Calculated properties

crystal  space group  case  method  remark  atomic volume [Å³/atom]  measured
Rb4NCl  C2/m  -3.6% biaxial strain in the (001) plane  LDA  doubtful: it relaxed to a cell whose proportions differ from the given one's by over 8%  37.6  -
lanthanum aluminium oxide  I4/mcm, no. 140  external pressure of 16 GPa  GGA-PBEsol  -  10.1  LaAlO3 (Pm-3m) at ambient pressure: volume = 11.11 Å³/atom (diffraction)
Y-Fe-Ga-Al compound Y<sub>3</sub>Fe<sub>3</sub>Ga<sub>4</sub>Al<sub>4</sub>  Immm, no. 71  -  GGA-PBE  -  17.6  -
Ga4AlP5  R3m  -1.5% biaxial strain in the (0001) plane  PET-OMat-S (machine-learned potential)  -  20.4  -
ruthenium mercury silicide Ru<sub>2</sub>HgSi  P4/mmm, no. 123  [110] axis strained uniaxially by -1.2%  PET-MAD-S 1.6 (machine-learned potential)  -  14.5  -
Fe-Ni-Zn compound Fe<sub>3</sub>Ni<sub>5</sub>Zn<sub>2</sub>  P4/mmm, no. 123  under biaxial strain of -1.5% in the (001) plane  GGA-PBE  -  11.5  -
K4PtPdC4  P-3m1  -  PET-OMat-S (machine-learned potential)  -  24.6  -
Ta2VNbO10  Amm2  at 5 GPa  MACE-MPA-0 (machine-learned potential)  -  15.9  -
Si<sub>5</sub>Ge<sub>3</sub>  P-43m, no. 215  -  PET-OMat-S (machine-learned potential)  -  21.5  -
tantalum monoarsenide  I4<sub>1</sub>md, no. 109  -  GGA-PBEsol  -  17.1  -
Co-Ni-Al compound CoNiAl  Cm, no. 8  under biaxial strain of -2% in the (001) plane  GGA-PBE  -  11.4  -
Cu2CdZnO4  P4/mmm  -  r²SCAN  -  10.5  -